## Co7Ir [P-6m2]
r2SCAN results
largest atomic magnetic moment: 1.98 μ_B
net magnetization: 1.71 T
absolute spin polarisation at the Fermi level: 62 %
magnetic energy difference ΔE = E_other − EFM (lowest-energy other order): 123 meV per magnetic atom

## trigonal MnSb2O6 [P321, No. 150]
r2SCAN+U results
remark: the magnetic order is undecided
largest atomic magnetic moment: 4.23 μ_B
net magnetization: 0.18 T
magnetic energy difference ΔE = E_other − EFM (lowest-energy other order): -4 meV per magnetic atom
expt.: ordered moment = 4.12 μB (for Mn, 6 K, neutron powder diffraction), saturation moment per atom = 0.5444 μB (trigonal chiral layered, powder, in a saturating field, 2.4 K, pulsed-field magnetisation)

## rhombohedral CrF3 [R-3c, No. 167]
r2SCAN+U results
largest atomic magnetic moment: 2.40 μ_B
net magnetization: 0.00 T
magnetic energy difference ΔE = E_other − EFM (lowest-energy other order): -7 meV per magnetic atom
expt.: ordered moment = 3 μB (for Cr, 4.2 K)

## rhombohedral Fe3Se8 [R-3, No. 148]
r2SCAN results
remark: the magnetic order is undecided
largest atomic magnetic moment: 3.33 μ_B
net magnetization: 0.15 T
absolute spin polarisation at the Fermi level: 26 %

## tetragonal IrMgSr2O6 [I4/m, No. 87]
r2SCAN results
largest atomic magnetic moment: 1.13 μ_B
net magnetization: 0.00 T
magnetic energy difference ΔE = E_other − EFM (lowest-energy other order): -83 meV per magnetic atom

## monoclinic Ca4FeAl5Si6O26H2 [Pm, No. 6]
r2SCAN+U results
largest atomic magnetic moment: 3.94 μ_B
net magnetization: 0.00 T
magnetic energy difference ΔE = E_other − EFM (lowest-energy other order): -7 meV per magnetic atom

## cubic MgGd3O [Pm-3m, No. 221]
r2SCAN results
largest atomic magnetic moment: 7.09 μ_B
net magnetization: 0.00 T
absolute spin polarisation at the Fermi level: 0.00 %
magnetic energy difference ΔE = E_other − EFM (lowest-energy other order): -37 meV per magnetic atom

## trigonal Co2BiO6 [P-31m, No. 162]
r2SCAN+U results
largest atomic magnetic moment: 0.18 μ_B
net magnetization: 0.13 T
absolute spin polarisation at the Fermi level: 100 %
magnetic energy difference ΔE = E_other − EFM (lowest-energy other order): 17 meV per magnetic atom

## monoclinic TaCs2Cl4F2 [C2/m, No. 12]
r2SCAN+rVV10 results
largest atomic magnetic moment: 0.34 μ_B
net magnetization: 0.00 T
magnetic energy difference ΔE = E_other − EFM (lowest-energy other order): -4 meV per magnetic atom

## inverse Heusler RuMn2Si
r2SCAN results
largest atomic magnetic moment: 3.28 μ_B
net magnetization: 0.48 T
absolute spin polarisation at the Fermi level: 100 %

## cubic Co4YSm [F-43m, No. 216]
r2SCAN results
remark: 4f moments left out
largest atomic magnetic moment: 1.45 μ_B
net magnetization: 0.49 T
absolute spin polarisation at the Fermi level: 80 %
magnetic energy difference ΔE = E_other − EFM (lowest-energy other order): 16 meV per magnetic atom

## trigonal Zr2Sc6O [P-3m1, No. 164]
r2SCAN results
largest atomic magnetic moment: 0.89 μ_B
net magnetization: 0.00 T
absolute spin polarisation at the Fermi level: 0.00 %

## GdTaB4 [P6/mmm]
r2SCAN results
remark: the magnetic order is undecided
largest atomic magnetic moment: 6.99 μ_B
net magnetization: 1.30 T
absolute spin polarisation at the Fermi level: 16 %
magnetic energy difference ΔE = E_other − EFM (lowest-energy other order): -3 meV per magnetic atom

## tetragonal IrFe5Si2 [P-4m2, No. 115]
r2SCAN results
largest atomic magnetic moment: 2.82 μ_B
net magnetization: 1.46 T
magnetic energy difference ΔE = E_other − EFM (lowest-energy other order): 53 meV per magnetic atom

## monoclinic In3Cu3O8 [P2_1/c, No. 14]
r2SCAN+rVV10 results
largest atomic magnetic moment: 0.55 μ_B
net magnetization: 0.00 T
magnetic energy difference ΔE = E_other − EFM (lowest-energy other order): -33 meV per magnetic atom

## trigonal CrInTeO6 [P321, No. 150]
r2SCAN results
remark: the magnetic order is undecided
largest atomic magnetic moment: 2.42 μ_B
net magnetization: 0.11 T
magnetic energy difference ΔE = E_other − EFM (lowest-energy other order): -4 meV per magnetic atom